Computed values

compound; space group; system; theory; atomic volume [A^3/atom]; lab value
wurtzite SeZn; No. 186; initial structure: wurtzite; PBEsol; 22.4; volume 22.39 Å³/atom (diffraction)